DFT results

Task: estimate the GGA-PBE result for O_i^× in tetragonal Fe (iron) (I4/mmm) (32-atom cell, chemical potentials of the pure elements) (remark: doubtful).
Answer: formation enthalpy -0.17 eV

Q: What does GGA-PBEsol give for V_Te^× (next to 1 Mo and 2 Re) in orthorhombic MoReS2Te2 (Imm2) (24-atom cell, chemical potentials of the pure elements)?
A: The formation enthalpy is 2.39 eV.

Task: estimate the PET-MAD-S 1.6 (machine-learned potential) result for a (010)-oriented surface of orthorhombic TaNb (Cmmm) (4.6-Å-thick slab).
Answer: surface energy 2.40 J m-2

Q: What does GGA-PBEsol give for the (11-20) surface of PbZnSSe (P3m1) (7.9 Å film) (remark: doubtful: it includes the strain energy of another functional's geometry)?
A: The surface energy is 0.37 J m-2.

Q: What does mBJ give for ilmenite-type calcium stannate?
A: The computed bandgap energy is 4.87 eV.
Experimentally, it has a band gap of 4.4 eV (powder, optical absorption).

Q: What does GGA-PBE give for P_C in orthorhombic Ge2SiC (Pmm2) (12.5% P doping) (remark: doubtful: the cells may differ in a second way, such as a distortion that only some of them made, so their differences needn't come from the stated change)?
A: The near-Fermi-level density of states (DOS, window half-width ≈ 0.4 eV) is 0.170 states/eV per atom.

Q: What does HSE06@PBE give for a (11-20)-oriented surface of CuPt-ordered Ga2PAs (7.8-Å-thick slab)?
A: The computed smallest valence-to-conduction band gap at the same k-point is 2.315 eV.
Experiment gives GaP0.5As0.5 (alloy, F-43m) a smallest direct gap of 2.04 eV (polycrystal, 1e+17 carriers per cm³, 300 K, electroreflectance).

Task: estimate the r2SCAN+D3(BJ) result for cubic Al4As3P (P-43m).
Answer: harmonic average of the effective mass of holes over crystal directions 0.288 mₑ

Task: estimate the r²SCAN result for V_Al^× (site 3 of 3) in rhombohedral GaAl5N6 (R3) (cell size N_atoms = 48).
Answer: total spin magnetic moment of the cell 3 μB and largest on-site spin moment 0.473 μB

Q: What does DFT-LDA give for a (010)-oriented surface of marcasite chromium diantimonide (16.9-Å-thick slab)?
A: The computed bandgap energy is 0.00 eV.
In the lab, bulk CrSb2 (Pnnm) shows a band gap of 0.1 eV (single crystal, activated resistivity).

Q: What does GGA-PBE give for a (100)-oriented surface of tetragonal BaSrTiO4 (I4mm) (7.9-Å-thick slab)?
A: The computed smallest valence-to-conduction band gap at the same k-point is 2.645 eV.

Q: What does PBE+D3(BJ) give for a two-dimensional (2D) nanosheet of monoclinic HfSnSe4 (C2/m) (thickness 1 layer)?
A: The mean distance to the closest neighbouring atom is 2.692 Å, the thickness between the outermost atoms is 3.203 Å, the lattice parameter a is 3.735 Å and the cell parameter along the b axis is 6.665 Å.

Q: What does GGA-PBE give for a (010)-oriented surface of orthorhombic Sr2HfO4 (Pbam) (5.2-Å-thick slab)?
A: The mean distance to the closest neighbouring atom is 2.166 Å, the film thickness (nucleus to nucleus) is 3.624 Å and the minimum distance between any two atoms is 2.073 Å.

Task: estimate the mBJ result for V_Al^× (4-fold site) in trigonal Al2NP (P3m1) (cell size N_atoms = 36) (remark: doubtful).
Answer: total spin magnetic moment of the cell 1 μB

Task: estimate the GGA-PBE result for a (11-20)-oriented surface of trigonal ZnSiN2 (zinc silicon nitride) (P3m1) (7.7-Å-thick slab).
Answer: mean distance to the closest neighbouring atom 1.779 Å, film thickness (nucleus to nucleus) 6.749 Å and minimum distance between any two atoms 1.647 Å

Q: What does r²SCAN give for Mn substituting for Fe in a sheet of H2FeO2 (1 in 7) (remark: doubtful: two programs disagree under PBEsol)?
A: The electron affinity χ is 1.15 eV.

Task: estimate the GGA-PBE result for a (010)-oriented surface of orthorhombic CoNiB2 (Pmc2_1) (3.9-Å-thick slab).
Answer: surface energy 2.39 J m-2

Q: What does GGA-PBE give for B27 iron monoboride?
A: The lattice parameter a is 5.409 Å, the cell parameter along the b axis is 2.946 Å and the c-axis lattice parameter is 3.991 Å.
Experiment gives it a = 5.51, b = 2.95, c = 4.06 Å (powder, room-temperature XRD, on the paper's own axes).

Task: estimate the DFT-LDA result for a two-dimensional (2D) nanosheet of rhombohedral Sn3SeS5 (R3) (2 monolayers).
Answer: computed smallest valence-to-conduction band gap at the same k-point 1.213 eV

Q: What does PBEsol0 give for a two-dimensional (2D) nanosheet of Cu2WP2Cl2 (remark: doubtful)?
A: The electron affinity χ is 3.15 eV.

Q: What does revPBE give for a (010)-oriented surface of orthorhombic LaAu (Cmcm) (5.7-Å-thick slab)?
A: The near-Fermi-level density of states (DOS, window half-width ≈ 0.2 eV) is 1.153 states/eV per atom.

Q: What does HSE03 give for a neutral Se-on-Te antisite in W2Se3Te (P3m1) (24-atom cell)?
A: The computed width of the largest electronic gap close to EF is 1.213 eV and the computed highest occupied to lowest unoccupied eigenvalue gap is 1.213 eV.

Task: estimate the GW (G₀W₀@PBE) result for B2AsN (Cm).
Answer: computed bandgap energy 2.75 eV

Q: What does GGA-PBEsol give for Ti6GaAlC2 (P4/mmm)?
A: The near-Fermi-level density of states (DOS, window half-width ≈ 0.4 eV) is 0.643 states/eV per atom.